Measurements on PbSnO3 (Fd-3m) find a band gap of 2.8 eV (powder, UV-vis diffuse reflectance). GW (G₀W₀@PBEsol) predicts that cubic perovskite PbSnO₃ (Pm3̄m, #221) has a calculated bandgap energy of 2.2 eV. Measurements on YBa2NbO6 (Fm-3m) find a volume of 14.99 Å³/atom (diffraction). DFT-PBEsol predicts that YBa₂NbO₆ (P4/mmm, #123) has an atomic volume of 15 Å³/atom. DFT-PBE predicts that ordered PtGe₀.₅Si₀.₅ (Pmc2₁, #26) has an atomic volume of 16 Å³/atom. In the lab, HfSi (Pnma) shows a volume of 16.97 Å³/atom (diffraction). PET-OMAD-S (machine-learned potential) gives HfSi (Cmmm, #65) an atomic volume of 17 Å³/atom. DFT-PBEsol gives PbFCl-type ZrOS (+3% uniaxial strain along [110], other dimensions held) a lowest Γ-point phonon frequency excluding acoustic modes (imaginary reported as negative) of 159.1 cm^-1. EAM (force field) predicts that Ti2MoCo (P4/mmm) (remark: without LO-TO splitting) has a top zone-centre optical mode of 258 cm^-1. DFT (LDA) gives an atomically thin sheet of MoSSe (+1.6% uniaxial strain in its plane, at right angles to a shortest lattice vector, other dimensions held) (remark: doubtful) a directional harmonic mean hole mass ⟨1/m_h*⟩⁻¹ of 0.634 m0. DFT-PBEsol gives YB₃O₆ (Ibam, #72) (+2.4% biaxial strain in the (100) plane) an electron effective mass m* of 0.94 m0. DFT (LDA) gives ordered GeS₀.₂₅Se₀.₅Te₀.₂₅ (Pm, #6) (+2% biaxial strain in the (001) plane, other dimensions held) a directional harmonic mean hole mass ⟨1/m_h*⟩⁻¹ of 0.784 m0. DFT-PBE predicts that ordered ScIn₀.₅Ga₀.₅O₃ (Cm, #8) (+1.5% uniaxial strain along [010]) has a longest In–X distance (X = first-shell neighbor) of 2.306 Å and a mean lateral strain ε_lat of 0.045 %. DFT-PBE predicts that CoZnTe2 (R-3m) has an atomic volume of 22 Å³/atom. DFT-PBE predicts that Nb2C (P-3m1) (-1.5% uniaxial strain along [11-20]) has a DOS within ~0.2 eV of E_F of 0.447 states/eV per atom, an E_strained − E_unstrained of 2.802 meV/atom and an axial stress under uniaxial loading (tensile positive) of -4.329 GPa. DFT-PBEsol gives Mg4SSe2Te (P3m1) a ρ of 3.210 g cm⁻³, an average nearest-neighbor distance ⟨d_NN⟩ of 2.561 Å, a unit-cell parameter a of 4.254 Å, a c of 27.39 Å and an average Mg-site bond length (4 nearest neighbors) of 2.598 Å. Experimentally, In2Se3 (R-3m) has a band gap of 1.42 eV (β, single crystal, extrapolated to 0 K, assuming intrinsic conduction, electrical conductivity). vdW-DF-C09 gives β-In2Se3 (R-3m) a calculated bandgap energy of 0.0 eV. DFT-r2SCAN predicts that K₂YTe₂F (Cmmm, #65) (on the lattice of Ag2YTe2F) has a calculated E_g^dir of 1.097 eV. In the lab, unstrained Ta2O5 (phase not stated) shows a band gap of 4.2 eV (300 K). RPBE gives Ta₂O₅ (Cmmm, #65) (+3% biaxial strain in the (001) plane) a calculated bandgap energy of 2.0 eV.